{"compound": "SrCo₂As₂", "space_group": "I4/mmm, no. 139", "system": "(101) face, 3.7 Å thick", "method": "DFT-PBE", "computed electronic band gap [eV]": 0.00}
{"compound": "CdZnCl₄", "space_group": "C2/m, no. 12", "system": "atomically thin sheet, 3 layers thick", "method": "RPBE+D3", "computed electronic band gap [eV]": 4.03}
{"compound": "InGaPAs", "space_group": "P3m1, no. 156", "method": "HSE06+D3(BJ)", "computed electronic band gap [eV]": 0.66}
{"compound": "4H-Ge", "system": "(0001) face, hydrogen-terminated film, 6.7 Å thick", "method": "rev-vdW-DF2", "computed electronic band gap [eV]": 0.52}
{"compound": "MnCoNi₂B₂", "space_group": "Fmm2, no. 42", "method": "PW91", "computed electronic band gap [eV]": 0.00}
{"compound": "PtNiGeSi", "space_group": "P2₁/m, no. 11", "method": "DFT (r2SCAN)", "computed electronic band gap [eV]": 0.00}
{"compound": "chalcopyrite MgSiN2", "space_group": "I-42d", "system": "(110) surface, 11.4 Å film", "method": "DFT-PBEsol", "computed electronic band gap [eV]": 2.71, "measured": "bulk MgSiN2 (Pna21): band gap 5.6 eV (X-ray emission and absorption)"}
{"compound": "Pb₂ZrTiO₆", "space_group": "Pmm2, no. 25", "method": "DFT-PBEsol", "computed electronic band gap [eV]": 2.31}
{"compound": "Sb₂Ge₂Se₅", "space_group": "P-3m1, no. 164", "method": "hybrid DFT (HSE06)", "computed electronic band gap [eV]": 0.50}
{"compound": "Ta2O5", "space_group": "Cmmm", "method": "DFT (LDA)", "computed electronic band gap [eV]": 2.04, "measured": "Ta2O5 (Amm2): band gap 4.0 eV (powder, diffuse reflectance)"}
{"compound": "rocksalt YN", "space_group": "Fm-3m, no. 225", "system": "(001) face, 12.3 Å thick", "method": "WC", "remark": "doubtful: the gap is so narrow that the bands may be crossed or inverted", "computed electronic band gap [eV]": 0.14, "measured": "bulk YN (Fm-3m): band gap 1.5 eV"}
{"compound": "HfGeSi4N8", "space_group": "Pm", "method": "DFT-PBEsol", "computed electronic band gap [eV]": 2.68}